CsRe3S4Br2 (P21/c): theory against experiment

Volume: calculated: r2SCAN+rVV10 26.18 Å³/atom | lab: 26.49 Å³/atom (diffraction)